Computed values

Q: What does PBE+D3(BJ) give for AlB₅Sb₆ (P6̄2m)?
A: The enthalpy of formation is 0.86 eV atom⁻¹.

Q: What does revTPSS give for TaV₄Si₃ (I4/mcm)?
A: The enthalpy of formation is -0.58 eV atom⁻¹.

Q: What does LAK give for WGeSi (I4mm) (remark: doubtful: it includes the strain energy of another functional's geometry)?
A: The enthalpy of formation is 0.04 eV atom⁻¹.

Task: estimate the WC result for ordered Cd₀.₇₅Zn₀.₂₅Te₀.₅Se₀.₅ (Pm) (remark: doubtful: it includes the strain energy of another functional's geometry).
Answer: enthalpy of formation -0.47 eV atom⁻¹

Q: What does PBE+U give for MgEu2Hg2 (P4/mbm)?
A: The enthalpy of formation is -0.40 eV atom⁻¹.

Task: estimate the PBE result for TaC (tantalum carbide) (P6₃/mmc) (wurtzite input cell).
Answer: enthalpy of formation -0.48 eV atom⁻¹
Experiment gives TaC (Fm-3m) a formation enthalpy of -144.1 kJ/mol (298 K).

Q: What does revTPSS give for AlB2N2P (P3m1) (remark: doubtful: it includes the strain energy of another functional's geometry)?
A: The enthalpy of formation is -0.62 eV atom⁻¹.

Task: estimate the PBE result for Zr₃Si₃N₈ (P31c) (remark: doubtful: it includes the strain energy of another functional's geometry).
Answer: enthalpy of formation -1.15 eV atom⁻¹

Task: estimate the r2SCAN+D4 result for Ga3Te4 (Fd-3m) (remark: doubtful: it includes the strain energy of another functional's geometry).
Answer: enthalpy of formation -0.21 eV atom⁻¹

Q: What does PBE give for CoCuGa6 (P-6m2) (remark: doubtful: it includes the strain energy of another functional's geometry)?
A: The enthalpy of formation is 0.04 eV atom⁻¹.

Task: estimate the MACE-MPA-0 (machine-learned potential) result for Mg₂HfSnO₆ (P4/mmm).
Answer: enthalpy of formation -2.20 eV atom⁻¹

Q: What does PBEsol give for Lu₂ScAlO₆ (P4/mmm)?
A: The enthalpy of formation is -3.12 eV atom⁻¹.

Task: estimate the optB88-vdW result for HfCo2 (Fd-3m) (remark: doubtful).
Answer: enthalpy of formation -0.40 eV atom⁻¹
Measurements on HfCo2 (Fd-3m) find a formation enthalpy of -118.2 kJ/mol, or -0.4084 eV/atom (298 K, direct synthesis calorimetry).

Task: estimate the r2SCAN+D3(BJ) result for Cu₂NI (I4̄m2) (remark: doubtful: it includes the strain energy of another functional's geometry).
Answer: enthalpy of formation 0.31 eV atom⁻¹

Task: estimate the vdW-DF-cx result for Zr₃V₂S₂Se₈ (P3m1) (remark: doubtful: it includes the strain energy of another functional's geometry).
Answer: enthalpy of formation -1.20 eV atom⁻¹

Task: estimate the LDA result for Ba₂NI (R3̄m) (remark: doubtful: it includes the strain energy of another functional's geometry).
Answer: enthalpy of formation -1.35 eV atom⁻¹

Task: estimate the LDA result for CoAg₂Cu (R3m).
Answer: enthalpy of formation 0.28 eV atom⁻¹

Task: estimate the PBEsol result for Li2Mg2NP (R3m).
Answer: enthalpy of formation -0.62 eV atom⁻¹

Q: What does PBE give for Ti₃SiO₈ (Cmmm) (remark: doubtful: it includes the strain energy of another functional's geometry)?
A: The enthalpy of formation is -2.83 eV atom⁻¹.

Q: What does PBE give for Y₂Co₇B₃ (P6/mmm)?
A: The enthalpy of formation is -0.40 eV atom⁻¹.

Q: What does PBEsol give for TiTaNbN₃ (Imm2)?
A: The enthalpy of formation is -1.45 eV atom⁻¹.

Q: What does PBEsol give for Gd2GeSi (Amm2)?
A: The enthalpy of formation is -0.90 eV atom⁻¹.

Q: What does LDA give for PbH₄ (Cmcm)?
A: The enthalpy of formation is 0.04 eV atom⁻¹.

Task: estimate the PBEsol result for Ge₄SiC₃ (P3m1) (remark: doubtful: it includes the strain energy of another functional's geometry).
Answer: enthalpy of formation 0.37 eV atom⁻¹

Q: What does r2SCAN give for FeB4 (Pnnm)?
A: The enthalpy of formation is -0.09 eV atom⁻¹.

Q: What does vdW-DF-C09 give for ordered In₁.₅Ga₀.₅NAs (R3m)?
A: The enthalpy of formation is -0.02 eV atom⁻¹.

Task: estimate the LAK result for LaYAl₂O₆ (P4/mmm) (remark: doubtful: it includes the strain energy of another functional's geometry).
Answer: enthalpy of formation -3.60 eV atom⁻¹

Task: estimate the PBEsol result for La2NiZnSb4 (P-4m2).
Answer: enthalpy of formation -0.75 eV atom⁻¹

Q: What does rVV10 give for GeZnO₂ (P4mm)?
A: The enthalpy of formation is -1.14 eV atom⁻¹.

Task: estimate the PBE result for LaTiO₃ (lanthanum titanium trioxide) (P3m1).
Answer: enthalpy of formation -3.03 eV atom⁻¹

Task: estimate the MACE-MPA-0 (machine-learned potential) result for ordered InAl₀.₅Ga₀.₅S₃ (P1).
Answer: enthalpy of formation -0.70 eV atom⁻¹

Task: estimate the PBEsol result for ordered Ca₀.₅Sr₀.₅TiO₃ (P4/mmm).
Answer: enthalpy of formation -3.24 eV atom⁻¹